formula; symmetry; system; measured; method; calculated direct band gap [eV]
In2AlP2As; P3m1; (11-20) surface, 8.3 Å film; -; rev-vdW-DF2; 1.282
Hf1 S4 Zr1; C2/m; free-standing 2D crystal, 1-layer slab; -; LDA; 0.998
Bi1 Sb1 Se1 Te2; R3m; free-standing 2D crystal, 1-layer slab; -; HSE06@PBE; 1.454
In2Al2PAs3; Cm; -; -; HSE06@PBE; 1.608
Al1 Ga2 Sb3 (112̄0) surface; P3m1; thickness t = 4.4 Å; -; HSE06@PBE; 1.871
Cd1 Cl2; R3̄m; free-standing 2D crystal, 1-layer slab; bulk Cd1 Cl2 (R-3m): band gap = 6.4 eV (single crystal, near-normal-incidence reflectance); HSE06@PBE; 5.309
β-Ge3N4; P63/m; (0001) surface, 4.7 Å film; -; PBE; 0.400
Cl4 Th1; I4₁/amd; -; -; HSE03; 5.164
C1 Ge1 Si3 (010) surface; Cm; thickness t = 7.1 Å; -; r2SCAN; 0.338
As2 S8 Ti1 Zn1; C2; free-standing 2D crystal, 1-layer slab; -; HSE06; 1.357
Cd1 Mg1 Se2; P3m1; -; -; PBEsol; 1.178
Bi2 Sb1 Sc1 Se2 Te4; Pm; free-standing 2D crystal, 1-layer slab; -; HSE06; 1.751
HgZnF4; -; (100) film, about 10 Å thick ({110} on the underlying tetragonal axes), with Cl for the outermost F; -; HSE06@PBE; 2.015
Al1 As3 Ga1 In1 (100) surface; Imm2; thickness t = 8.2 Å; -; PBEsol; 1.124
delta-GaSe; -; free-standing 2D crystal, 2L; GaSe (P63mc): band gap = 2.3 eV (film, 3 layers, 77 K, scanning tunnelling spectroscopy); PBE0@PBE; 2.919
Al1 As1 Ga2 P2 (010) surface; Cm; thickness t = 7.8 Å; -; HSE06; 2.108
hexagonal GaP (101̄0) surface; -; thickness t = 6.6 Å; GaP (P63mc): band gap = 2.19 eV (nanostructure, film, 10 K, photoluminescence excitation); HSE06@PBE; 2.411
Cl1 I2 Na3; P3̄m1; -; -; HSE06; 4.335
Mg1 O2 Zn1; P3m1; -; Mg1 O2 Zn1 (alloy, P63mc): band gap = 4.5 eV (film); HSE03; 3.253
Al5 As4 Sb1 (100) surface; I4̄m2; thickness t = 6.1 Å; -; HSE06; 0.867
La1 Lu1 O6 Y2 (112̄0) surface; P3m1; thickness t = 3.7 Å; -; HSE06@PBE; 4.416
CdBrI; P3m1; sheet, 2 layers; -; HSE06@PBE; 3.071
F6 K2 Pt1; P3̄m1; -; -; PBE; 2.537
altaite (PbTe); -; (110) face, thickness t = 9.3 Å; bulk PbTe (rocksalt, Fm-3m): smallest direct gap = 0.32 eV (300 K, direct); WC; 0.984